First-principles data

Formula  Symmetry  System  observed  Theory  Remark  Volume [Å³/atom]
rhombohedral Ga6AlP6As  R3m  at 4 GPa  -  PBEsol  -  19.6
monoclinic C3H6CrN2O6  P2_1/m  -2.25% biaxial strain in the (001) plane  -  r2SCAN+rVV10  -  9.6
ScSe2  Pmmn  -  -  PET-OMAD-S (machine-learned potential)  -  19.6
orthorhombic Rh6NiPt  Cmmm  -  -  MACE-MPA-0 (machine-learned potential)  -  14.0
MgZr3C2  P63/mmc  -  -  PBEsol  -  16.8
triclinic C6H10Cl4N4Pt  P-1  at 3 GPa  C6H10Cl4N4Pt (P-1) at ambient pressure: volume 12.77 Å³/atom (293 K, diffraction)  r2SCAN+D3(BJ)  -  10.7
RbRuS2  C2/c  at 4.5 GPa  -  PBEsol  -  21.8
rhombohedral InAlPSb  R3m  -  -  OFR2  -  26.9
triclinic C5H3BrN2O2  P1  at 4 GPa  -  rVV10  -  10.0
monoclinic C22F14  P2_1/c  -2% biaxial strain in the (010) plane  unstrained C22F14 (P21/c): volume 11.07 Å³/atom (173 K, diffraction)  r2SCAN+rVV10  -  10.3
monoclinic K2Li2MoO4  C2/m  -  -  PBEsol  -  12.9
USn  R-3m  +2.4% uniaxial strain along [0001]  -  HSE06  doubtful: it relaxed to a cell whose proportions differ from the given one's by over 8%  26.1
trigonal Na2SrSe2  P-3m1  +2% biaxial strain in the (11-20) plane  -  MACE-MPA-0+D3(BJ) (machine-learned potential)  -  27.7
Mg4Ag2Au4InHg  P2/m  -  -  r2SCAN  -  18.3
bcc V  -  +1.5% uniaxial strain along [111]  unstrained V (Im-3m): volume 13.88 Å³/atom (diffraction)  MEAM (force field)  -  13.6
tetragonal Mn2Fe3Pt2Ni3  P4/mmm  -  -  PBEsol  not the ground state  12.2